(100)-oriented intermetallic Ag2CuSn surface [Pmn2_1, No. 31], 9.2 Å film | vdW-DF | work function: 4.4 eV
rock-salt EuO | MACE-MPA-0 (machine-learned potential) | volume: 16 Å³/atom; vs lab value: volume = 17.01 Å³/atom (diffraction)
AlWMo [I4mm], (100) surface, 8.1 Å film | r2SCAN meta-GGA | computed band gap: 0.0 eV
Ru [Fm-3m], (111) surface, 8.7 Å film | r2SCAN meta-GGA | surface energy: 2.6 J/m2
InGa3N2As2 [Pm, No. 6] | PET-OMat-S (machine-learned potential) | shear modulus (Hill average): 40.36 GPa | Young's modulus (Hill average): 104.4 GPa | highest zone-centre vibration of the computed cell: 511.5 cm⁻¹ | energy of mixing from In2NAs and Ga2NAs in the Pmc21 structure: 45.5 meV/atom | Poisson's ratio (Hill average): 0.294 | Vickers hardness (empirical estimate): 6.094 GPa
Fe3Co3PdPt2Ni3 [Pm, No. 6] | EAM (force field) | volume: 12 Å³/atom
intermetallic Ru2Rh3CoAl6 [Pmmm, No. 47] | DFT (PBE) | lattice constant a: 3.000 Å | lattice constant b: 4.199 Å | lattice constant c: 12.60 Å
(110)-oriented half-Heusler ScAuSn surface [F-43m, No. 216], 4.6 Å film | HSE06 hybrid DFT | ionization energy: 4.2 eV